DFT results

formula & symmetry & case & functional & remark & VBM depth below vacuum [eV] & expt. \\
\hline
NaCl-type tin(II) selenide(001) surface & - & 12.0 Å thick & BLYP & - & 4.0 & SnSe (orthorhombic (GeS-type, Pnma)): ionisation energy 4.92 eV ((100) face, XPS secondary cut-off) \\
InGaBP3 & P3m1 & (11-20) surface, 3.7 Å film & PBEsol & - & 5.5 & - \\
orthorhombic CdI$_2$O$_6$ & P2$_1$2$_1$2$_1$ & two-dimensional (2D) nanosheet, number of layers: 2 & PBE+D3(BJ) & - & 6.3 & - \\
rhombohedral In$_2$Ga$_2$AlAs$_5$(11$\bar{2}$0) surface & R3m & 6.2 Å thick & LDA & - & 5.1 & - \\
hübnerite (manganese(II) tungstate) & - & (001) facet, 10.0 Å thick & PBE & - & 5.3 & - \\
K2HgO2 & I4/mmm & (100) surface, 7.8 Å film & PBE & - & 2.8 & - \\
B$_2$PN & - & two-dimensional (2D) nanosheet & HSE06 & - & 5.6 & - \\
trigonal InGaN$_2$(11$\bar{2}$0) surface & P3m1 & 6.7 Å thick & HSE06@PBE & - & 6.2 & - \\
HfSTe & - & two-dimensional (2D) nanosheet, +2% in-plane biaxial strain & MS2 & doubtful & 5.0 & - \\
WSSe & Pm & sheet, 4 layers & PBE+D3(BJ) & doubtful & 4.3 & - \\
trigonal MgCdS$_2$(11$\bar{2}$0) surface & P3m1 & 8.2 Å thick & PBE+D3(BJ) & - & 6.3 & - \\
orthorhombic SnSi$_3$(010) surface & Fmm2 & 14.4 Å layer with hydrogen surface passivation & RPBE & - & 4.2 & - \\
trigonal CdZnSe$_2$(11$\bar{2}$0) surface & P3m1 & 6.1 Å thick & r2SCAN+D4 & - & 6.0 & - \\
rhombohedral InGaS$_2$ & R3m & two-dimensional (2D) nanosheet, number of layers: 2 & HSE06@PBE & doubtful & 6.2 & - \\
InGaPAs & R3m & (11-20) surface, 8.1 Å film & PW91 & - & 5.0 & - \\
trigonal In$_2$GaPAs$_2$(11$\bar{2}$0) surface & P3m1 & 8.3 Å thick & PBEsol & - & 5.0 & - \\
rock-salt MgS & Fm-3m & (110) surface, 20.1 Å film & PBEsol & - & 5.1 & - \\
α-SnO & P4/nmm & sheet, 3 layers & PBE+D3(BJ) & - & 4.3 & SnO (P4/nmm): ionisation energy 4.65 eV (film, p-type, measured in air, photoelectron spectroscopy in air) \\
perovskite yttrium scandate(100) surface & - & 8.6 Å thick & PBE & - & 5.8 & - \\
wurtzite zinc telluride(11$\bar{2}$0) surface & P6$_3$mc & 10.9 Å thick & HSE06 & - & 5.8 & ZnTe (F-43m): ionisation energy 5.79 eV \\
zinc(II) selenide & - & (110) thin film, approximately 10 Å thick, with S on the outermost Se sites & revPBE & - & 5.5 & - \\
tetragonal WCrO$_6$ & P4/n & two-dimensional (2D) nanosheet, number of layers: 2 & rev-vdW-DF2 & doubtful & 8.7 & - \\
silicon arsenide & - & two-dimensional (2D) nanosheet & HSE06 & - & 5.9 & - \\
rhombohedral PbSiAs$_2$ & R3m & two-dimensional (2D) nanosheet, 1 ML & r2SCAN+D3(BJ) & doubtful & 3.9 & - \\